Simulation summary

Within DFT-PBEsol, YHfZr2N in P4/mmm, No. 123 (using the ScHfZr2N cell parameters) is found to have a resistivity times mean free path, ρλ (along c) of 11.11 10⁻¹⁶ Ω m².
CrAl4 in Im-3m was studied in DFT (LDA), where its highest zone-centre vibration of the computed cell equals 429.1 cm⁻¹, its shear modulus (Hill average) equals 73.02 GPa, its Young's modulus (Hill average) equals 175.2 GPa, its elastic constant C11 equals 210.5 GPa, its elastic constant C12 equals 40.64 GPa and its elastic constant C44 equals 66.01 GPa.
CaMg3P2N6 in P1, No. 1 was studied in DFT-PBEsol, where its static dielectric constant equals 10.1.
Within DFT-PBEsol, KVCl6 in F-43m, No. 216 is found to have a birefringence (extraordinary less ordinary index) of 0.000.
Within DFT-r2SCAN, HfTi3Sn8 in P422, No. 89 is found to have a density of states within about 0.4 eV of the Fermi level of 0.525 states/eV per atom and a highest zone-centre vibration of the computed cell of 270.3 cm⁻¹.
Within DFT-r2SCAN, SrRuHgH6 in R3m is found to have a lowest optical phonon at the zone centre (negative if imaginary) of 35.07 cm⁻¹.
Cd3ZnSTe3 in R3m, No. 160 ((11-20)-plane biaxial strain: +3%) was studied in DFT-r2SCAN, where its volume equals 32.1 Å³/atom.
Within PBEsol+D3, AgHg2GaTe4 in I-42m, No. 121 is found to have a formation energy of -0.16 eV/atom.
Zn7Se2Te5 in C2/m was studied in MACE-MPA-0 (machine-learned potential), where its volume equals 26.5 Å³/atom.
GaAl3P2Sb2 in R3m, No. 160 (shear strain of +1.2% between the [11-20] and [1-100] directions) was studied in DFT-HSE06, where its theoretical smallest direct gap equals 0.490 eV, its energy relative to the unstrained cell equals 0.482 meV/atom and its shear stress equals 0.521 GPa.
PdIn2 in P4/nmm, No. 129 was studied in DFT-r2SCAN, where its volume equals 21.1 Å³/atom.
Ta2NbAsP2 in Amm2, No. 38 was studied in MACE-MPA-0 (machine-learned potential), where its formation energy equals -0.80 eV/atom.
Within DFT-r2SCAN, SrBaF4 in R-3m is found to have a mean electron effective mass of 0.51 m_e.
CoNi2Cu3Sn6 in R-3 was studied in MACE-MPA-0 (machine-learned potential), where its volume equals 18.3 Å³/atom.
ScPO4 (scandium phosphate) in P21/c, No. 14 (using the ScSbO4 cell parameters) was studied in DFT-HSE06, where its theoretical band gap equals 3.81 eV. In the lab, unstrained ScPO4 (I41/amd) shows an optical gap of 7.5 eV (powder, exciton peak in VUV luminescence excitation spectrum).
Within DFT-PBEsol, Sn5MgS4Te2 in P3m1, No. 156 (remark: without LO-TO splitting) is found to have a highest zone-center phonon frequency of 298 cm-1.